1. VO (space group I-4m2), on the lattice of FeO: DFT-LDA near-Fermi-level density of states (DOS, window half-width ≈ 0.4 eV) 1.079 states/eV per atom, maximum site-projected spin moment 0.822 μ_B
2. Si3GeSn2 (space group F222): MACE-MPA-0 (machine-learned potential) (remark: without LO-TO splitting) highest optical phonon frequency at Γ 294 cm-1
3. ZnCdEuP2 (space group P3m1), +3% biaxial strain in the (11-20) plane, other dimensions held: GGA-PBEsol calculated Eg 0.00 eV
4. Ba2ZrSnO6 (space group P4/mmm), +1.5% uniaxial strain along [001]: rigid-ion Morse (force field) mean atomic volume 14.6 Å3/atom
5. ZrTiN2 (space group R-3m), -1% biaxial strain in the (0001) plane: GGA-PBEsol mean atomic volume 10.4 Å3/atom
6. ceria (CeO2) (space group Fm-3m), +1% biaxial strain in the (111) plane: LAK calculated smallest valence-to-conduction band gap at the same k-point 2.207 eV [experiment: unstrained CeO2 (cubic fluorite, Fm-3m): smallest direct gap 3.27 eV (powder, UV-vis absorption)]
7. Au2Ga2SbBi3 (space group Pm): MACE-MPA-0 (machine-learned potential) mean atomic volume 26.5 Å3/atom
8. ordered Hf0.25Zr0.75O2 (space group Cmmm): PET-OMat-S (machine-learned potential) mean atomic volume 11.1 Å3/atom
9. wurtzite CdS, +4.5% shear strain between [11-20] and [0001]: Stillinger-Weber (force field) elastic strain energy 6.132 meV atom⁻¹, shear stress τ 1.778 GPa
10. ordered AlP0.5As0.5 (space group R3m), -2.4% biaxial strain in the (0001) plane: GFN1-xTB (tight binding) elastic strain energy 12.04 meV atom⁻¹, average in-plane stress (σxx + σyy)/2 (tensile > 0) -3.891 GPa
11. wurtzite BP: MS2 Voigt–Reuss–Hill shear modulus 176.3 GPa, modulus of elasticity (Hill average) 396.7 GPa, elastic stiffness coefficient c11 435.6 GPa, elastic stiffness coefficient c12 62.04 GPa, elastic stiffness coefficient c13 26.45 GPa [experiment: BP (F-43m): shear modulus 136 GPa, Young's modulus 324 GPa]
12. NaKH2S2 (space group Pm), -1% biaxial strain in the (001) plane: PET-OMat-S (machine-learned potential) elastic strain energy 0.195 meV atom⁻¹, average in-plane stress (σxx + σyy)/2 (tensile > 0) -0.159 GPa
13. PbGe (space group F-43m): PET-OMAD-S (machine-learned potential) K0 39 GPa
14. GeSn2N4 (space group P21/m), +2% biaxial strain in the (001) plane: GGA-PBE maximum first-shell N–neighbour separation r_max 2.083 Å, strain perpendicular to the (001) plane -2.021 %
15. ordered Ta0.5Nb0.5C (space group R-3m), -1.5% biaxial strain in the (0001) plane, other dimensions held: DFT-LDA average distance from each atom to its closest neighbor 2.188 Å, shortest Ta–neighbor distance in the first coordination shell 2.184 Å, maximum first-shell Ta–neighbour separation r_max 2.184 Å
16. Al3Ta3C5 (space group P63/mmc), +1% uniaxial strain along [1-100]: GGA-PBEsol average Poisson strain -0.275 %